First-principles data

AsCd₂I (I4̄2d), pressurized to 1 GPa / HSE06 / calculated smallest direct gap: 1.515 eV
wurtzite ZnS (P63mc), +6.75% shear strain between [0001] and [11-20] / DD-r²SCANH / calculated smallest direct gap: 3.763 eV; vs measured: unstrained ZnS (2H, P63mc): band gap = 3.91 eV (2 K, gap at Gamma)
F₈SiSr₂ (C2/m) / DD-PBE0 / calculated smallest direct gap: 12.54 eV
Cd₄MgSeTe₄ (R3m) / TASK / calculated smallest direct gap: 1.812 eV
Cl₂Hg₂P (C2/m) / HSE06 / calculated smallest direct gap: 3.155 eV
BeS (beryllium sulfide) (P3̄m1) / optB86b-vdW / calculated smallest direct gap: 4.741 eV
InNbO₄ (indium niobate) (Pnc2), -2.4% biaxial strain parallel to (001) / DD-r²SCANH / calculated smallest direct gap: 5.867 eV
BeTe₂Zn (P4̄m2), [110] axis strained by +1.6%, remaining dimensions unchanged / LDA+U / calculated smallest direct gap: 1.903 eV
CaS₂ (calcium disulfide) (I4/mcm) / DD-PBE0 / calculated smallest direct gap: 3.147 eV
B20 GeRu (P2₁3), +1% axial strain in the [110] direction / HSE06 / calculated smallest direct gap: 0.709 eV; vs measured: unstrained GeRu (B20 cubic, P213): band gap = 0.15 eV (ceramic, electrical resistivity)
Hf₂S₂Se₄Zr (C2/m), -3% biaxial strain parallel to (001) / mBJ / calculated smallest direct gap: 0.960 eV
Pb₃SeTe₅Zn₃ (Cm) / vdW-DF2 / calculated smallest direct gap: 0.494 eV
BiP₅ (Cm) / HSE06+D3(BJ) / calculated smallest direct gap: 0.876 eV
Mg3ZnSi2O8 (Cm), +3% uniaxial strain along [001], other dimensions held / HSE06 / calculated smallest direct gap: 5.433 eV / energy relative to the unstrained cell: 8.358 meV/atom / uniaxial stress, positive in tension: 9.818 GPa
GeHf₂S₄Se₂ (Cm), lattice fixed to that of Hf₂ZrS₄Se₂ / HSE06+D3(BJ) / calculated smallest direct gap: 1.078 eV
AlCuHg₂Te₄ (I4̄2m) / r²SCAN / calculated smallest direct gap: 0.440 eV
beta-indium monoselenide (P6₃/mmc), [11̄00] axis strained by +2%, remaining dimensions unchanged / r²SCAN+D3(BJ) / calculated smallest direct gap: 0.718 eV; vs measured: unstrained InSe (P63/mmc): band gap = 1.34 eV (12 K, photoluminescence)
Bi₂Se₆Sr₃ (R3̄m), -0.5% axial strain in the [11̄00] direction / HSE06+D3(BJ) / calculated smallest direct gap: 1.295 eV
CaSiO₃ (calcium metasilicate) (Cmcm) / r²SCAN / calculated smallest direct gap: 4.391 eV
AlAsInP (P3m1) / HSE06 / calculated smallest direct gap: 1.720 eV
Rb3K3TeS2Se3 (R3) / DD-RSH-CAM+SOC / calculated smallest direct gap: 3.058 eV
BiCsI₆Pb (P312) / HISS / calculated smallest direct gap: 3.679 eV
Ga2AlIn2Sb5 (R3m) / TM (remark: doubtful: the cell isn't fully relaxed) / calculated smallest direct gap: 0.113 eV
AlVO₄ (aluminum vanadate) (F4̄3m), -2% biaxial strain parallel to (001) / HSE06 / calculated smallest direct gap: 5.301 eV / energy relative to the unstrained cell: 4.198 meV/atom / mean in-plane stress, positive in tension: -1.623 GPa
Cd3Zn3S2Te4 (Cm) / HSE06 / calculated smallest direct gap: 1.046 eV
Cl₆Cs₂S (Fm3̄m) / DD-r²SCANH / calculated smallest direct gap: 4.236 eV
AlAs₂In₅P₄ (P3m1) / RS-DDH / calculated smallest direct gap: 0.678 eV
3R-tungsten diselenide, +1% biaxial strain parallel to (0001), zero out-of-plane strain / HSE06+D3(BJ) / calculated smallest direct gap: 2.115 eV / energy relative to the unstrained cell: 3.100 meV/atom / mean in-plane stress, positive in tension: 2.730 GPa; vs measured: unstrained WSe2 (P63/mmc): smallest direct gap = 1.62 eV (spectroscopic ellipsometry)
Pb₅S₄Te (P3m1) / GW (G0W0 from r²SCAN) / calculated smallest direct gap: 1.325 eV
SSeTe₂Zn₄ (Amm2) / PBEsol / calculated smallest direct gap: 0.857 eV
CsH₂I₄Rb (I422) / HSE06 / calculated smallest direct gap: 4.733 eV
LiMgNaS₂ (P3m1) / r²SCAN / calculated smallest direct gap: 3.598 eV